Crystal & Symmetry & Theory & Result & experiment \\
\hline
LaRuPdSi2 & I-4m2, no. 119 & DFT (PBEsol) & stiffness matrix element C33 191.5 GPa; stiffness matrix element C44 97.31 GPa; polycrystalline Poisson's ratio ν (Hill average) 0.250; isotropic aggregate VP 5.717 km/s; transverse acoustic velocity vT in polycrystalline form 3.301 km/s; Debye temperature derived from elastic moduli 421.1 K & - \\
SrLa4Te5 & I4/mmm, no. 139 & DFT (PBEsol) & stiffness matrix element C33 140.8 GPa; stiffness matrix element C44 10.13 GPa; polycrystalline Poisson's ratio ν (Hill average) 0.304 & - \\
Mg3Y3CuSi2 & P-62m, no. 189 & DFT (PBEsol) & stiffness matrix element C33 113.7 GPa; stiffness matrix element C44 76.05 GPa; polycrystalline Poisson's ratio ν (Hill average) 0.210; isotropic aggregate VP 5.966 km/s; transverse acoustic velocity vT in polycrystalline form 3.614 km/s; Debye temperature derived from elastic moduli 433.5 K & - \\
Au3Ag3Ga & P6_3/m, no. 176 & DFT (PBEsol) & stiffness matrix element C33 193.6 GPa; stiffness matrix element C44 21.22 GPa; polycrystalline Poisson's ratio ν (Hill average) 0.412; isotropic aggregate VP 3.466 km/s; transverse acoustic velocity vT in polycrystalline form 1.338 km/s; Debye temperature derived from elastic moduli 177.0 K & - \\
IrRh2CoAl4 & R-3m, no. 166 & DFT (PBEsol) & stiffness matrix element C33 391.6 GPa; stiffness matrix element C44 97.87 GPa; polycrystalline Poisson's ratio ν (Hill average) 0.283; isotropic aggregate VP 6.266 km/s; transverse acoustic velocity vT in polycrystalline form 3.446 km/s; Debye temperature derived from elastic moduli 489.1 K & - \\
ScPd2Zn3 & P6/mmm, no. 191 & HSEsol & stiffness matrix element C33 249.7 GPa; stiffness matrix element C44 45.37 GPa; polycrystalline Poisson's ratio ν (Hill average) 0.333 & - \\
Rb2OsO4 & I-42m & DFT (PBEsol) & stiffness matrix element C33 19.50 GPa; stiffness matrix element C44 2.18 GPa; polycrystalline Poisson's ratio ν (Hill average) 0.399; isotropic aggregate VP 2.233 km/s; transverse acoustic velocity vT in polycrystalline form 0.917 km/s; Debye temperature derived from elastic moduli 106.3 K & - \\
ScTiNi & P-62m, no. 189 & DFT (PBEsol) & stiffness matrix element C33 173.7 GPa; stiffness matrix element C44 56.96 GPa; polycrystalline Poisson's ratio ν (Hill average) 0.379; isotropic aggregate VP 5.539 km/s; transverse acoustic velocity vT in polycrystalline form 2.446 km/s; Debye temperature derived from elastic moduli 324.1 K & - \\
Pd8Al & I4/mmm, no. 139 & DFT (PBEsol) & stiffness matrix element C33 239.2 GPa; stiffness matrix element C44 88.56 GPa; polycrystalline Poisson's ratio ν (Hill average) 0.370; isotropic aggregate VP 4.946 km/s; transverse acoustic velocity vT in polycrystalline form 2.244 km/s; Debye temperature derived from elastic moduli 309.6 K & - \\
MgFe6P4 & P-6m2, no. 187 & HSE06 hybrid DFT & stiffness matrix element C33 405.1 GPa; stiffness matrix element C44 161.5 GPa; polycrystalline Poisson's ratio ν (Hill average) 0.231 & - \\
Zr6Al2P & P-62m, no. 189 & DFT (PBEsol) & stiffness matrix element C33 171.0 GPa; stiffness matrix element C44 61.41 GPa; polycrystalline Poisson's ratio ν (Hill average) 0.292; isotropic aggregate VP 5.781 km/s; transverse acoustic velocity vT in polycrystalline form 3.134 km/s; Debye temperature derived from elastic moduli 384.5 K & - \\
AsSCl & P3m1, no. 156 & r2SCAN+D3(BJ) & stiffness matrix element C33 32.83 GPa; stiffness matrix element C44 9.46 GPa; polycrystalline Poisson's ratio ν (Hill average) 0.280 & - \\
Zr4Cu3 & I4/mmm, no. 139 & DFT (PBEsol) & stiffness matrix element C33 166.7 GPa; stiffness matrix element C44 67.40 GPa; polycrystalline Poisson's ratio ν (Hill average) 0.322; isotropic aggregate VP 5.029 km/s; transverse acoustic velocity vT in polycrystalline form 2.578 km/s; Debye temperature derived from elastic moduli 330.2 K & - \\
MoCr8 & I4/mmm, no. 139 & DFT (PBEsol) & stiffness matrix element C33 515.0 GPa; stiffness matrix element C44 101.3 GPa; polycrystalline Poisson's ratio ν (Hill average) 0.301; isotropic aggregate VP 7.443 km/s; transverse acoustic velocity vT in polycrystalline form 3.970 km/s; Debye temperature derived from elastic moduli 582.3 K & - \\
SrTaIr2Al & I-4m2, no. 119 & DFT (PBEsol) & stiffness matrix element C33 199.4 GPa; stiffness matrix element C44 39.65 GPa; polycrystalline Poisson's ratio ν (Hill average) 0.368; isotropic aggregate VP 4.096 km/s; transverse acoustic velocity vT in polycrystalline form 1.871 km/s; Debye temperature derived from elastic moduli 232.3 K & - \\
Ca3PdIn3Sn2 & P-62m & DFT (PBEsol) & stiffness matrix element C33 87.58 GPa; stiffness matrix element C44 44.38 GPa; polycrystalline Poisson's ratio ν (Hill average) 0.250; isotropic aggregate VP 4.033 km/s; transverse acoustic velocity vT in polycrystalline form 2.329 km/s; Debye temperature derived from elastic moduli 264.7 K & - \\
Mg2Zn3S4Se & I-4m2, no. 119 & DFT (PBEsol) & stiffness matrix element C33 90.70 GPa; stiffness matrix element C44 29.36 GPa; polycrystalline Poisson's ratio ν (Hill average) 0.339; isotropic aggregate VP 5.274 km/s; transverse acoustic velocity vT in polycrystalline form 2.605 km/s; Debye temperature derived from elastic moduli 315.1 K & - \\
Pd3Tl2S2 & R-3m & r2SCAN meta-GGA & stiffness matrix element C33 90.74 GPa; stiffness matrix element C44 19.29 GPa; polycrystalline Poisson's ratio ν (Hill average) 0.380; isotropic aggregate VP 2.964 km/s; transverse acoustic velocity vT in polycrystalline form 1.305 km/s; Debye temperature derived from elastic moduli 161.0 K & - \\
Ti2V2C3N & R-3m, no. 166 & DFT (PBEsol) & stiffness matrix element C33 546.7 GPa; stiffness matrix element C44 233.1 GPa; polycrystalline Poisson's ratio ν (Hill average) 0.218; isotropic aggregate VP 10.23 km/s; transverse acoustic velocity vT in polycrystalline form 6.141 km/s; Debye temperature derived from elastic moduli 967.4 K & Ti2V2C3N (alloy, Fm-3m): Poisson's ratio 0.2 (sound velocity) \\
Zr5MoRh4 & P4/mmm, no. 123 & DFT (PBEsol) & stiffness matrix element C33 264.7 GPa; stiffness matrix element C44 43.51 GPa; polycrystalline Poisson's ratio ν (Hill average) 0.381; isotropic aggregate VP 5.087 km/s; transverse acoustic velocity vT in polycrystalline form 2.230 km/s; Debye temperature derived from elastic moduli 289.6 K & - \\
Cu6Zn & R-3, no. 148 & DFT (PBEsol) & stiffness matrix element C33 279.2 GPa; stiffness matrix element C44 48.39 GPa; polycrystalline Poisson's ratio ν (Hill average) 0.340; isotropic aggregate VP 5.075 km/s; transverse acoustic velocity vT in polycrystalline form 2.496 km/s; Debye temperature derived from elastic moduli 368.9 K & - \\
Mo3Ge2Si4 & I4/mmm & DFT (PBEsol) & stiffness matrix element C33 469.8 GPa; stiffness matrix element C44 190.2 GPa; polycrystalline Poisson's ratio ν (Hill average) 0.167 & - \\
Y3Au2Ga & P4/mmm & HSE06 hybrid DFT & stiffness matrix element C33 122.3 GPa; stiffness matrix element C44 43.63 GPa; polycrystalline Poisson's ratio ν (Hill average) 0.293; isotropic aggregate VP 3.869 km/s; transverse acoustic velocity vT in polycrystalline form 2.093 km/s; Debye temperature derived from elastic moduli 244.1 K & - \\
NbV2 & P6_3/mmc, no. 194 & DFT (PBEsol) & stiffness matrix element C33 263.2 GPa; stiffness matrix element C44 41.62 GPa; polycrystalline Poisson's ratio ν (Hill average) 0.394 & - \\
Y2NiAs2 & P63/mmc & DFT (PBEsol) & stiffness matrix element C33 132.1 GPa; stiffness matrix element C44 68.45 GPa; polycrystalline Poisson's ratio ν (Hill average) 0.276; isotropic aggregate VP 5.236 km/s; transverse acoustic velocity vT in polycrystalline form 2.912 km/s; Debye temperature derived from elastic moduli 355.6 K & - \\
CaY2Ag6 & P6/mmm & DFT (PBEsol) & stiffness matrix element C33 71.30 GPa; stiffness matrix element C44 23.55 GPa; polycrystalline Poisson's ratio ν (Hill average) 0.356; isotropic aggregate VP 3.629 km/s; transverse acoustic velocity vT in polycrystalline form 1.714 km/s; Debye temperature derived from elastic moduli 207.0 K & - \\
CoAuSn2 & P-3m1, no. 164 & HSE06 hybrid DFT & stiffness matrix element C33 227.0 GPa; stiffness matrix element C44 53.95 GPa; polycrystalline Poisson's ratio ν (Hill average) 0.324 & - \\
RhPt3Cu12 & P4/mmm & DFT (PBEsol) & stiffness matrix element C33 236.2 GPa; stiffness matrix element C44 94.99 GPa; polycrystalline Poisson's ratio ν (Hill average) 0.366 & - \\
ordered Ga0.2Al0.8N & I-4, no. 82 & DFT (PBEsol) & stiffness matrix element C33 284.7 GPa; stiffness matrix element C44 173.8 GPa; polycrystalline Poisson's ratio ν (Hill average) 0.255; empirically estimated Vickers hardness 17.56 GPa; isotropic aggregate VP 9.578 km/s; transverse acoustic velocity vT in polycrystalline form 5.489 km/s & - \\
MgAl2SnAs4 & I-42m, no. 121 & r2SCAN meta-GGA & stiffness matrix element C33 94.94 GPa; stiffness matrix element C44 43.80 GPa; polycrystalline Poisson's ratio ν (Hill average) 0.279; isotropic aggregate VP 5.150 km/s; transverse acoustic velocity vT in polycrystalline form 2.851 km/s; Debye temperature derived from elastic moduli 323.1 K & - \\
Ti3Ta3GeSi2 & P-62m, no. 189 & r2SCAN meta-GGA & stiffness matrix element C33 262.5 GPa; stiffness matrix element C44 115.5 GPa; polycrystalline Poisson's ratio ν (Hill average) 0.280; isotropic aggregate VP 5.747 km/s; transverse acoustic velocity vT in polycrystalline form 3.175 km/s; Debye temperature derived from elastic moduli 419.2 K & - \\
VZn3Ga3 & R-3m, no. 166 & HSE06 hybrid DFT & stiffness matrix element C33 171.3 GPa; stiffness matrix element C44 43.74 GPa; polycrystalline Poisson's ratio ν (Hill average) 0.249; isotropic aggregate VP 5.130 km/s; transverse acoustic velocity vT in polycrystalline form 2.968 km/s; Debye temperature derived from elastic moduli 390.3 K & - \\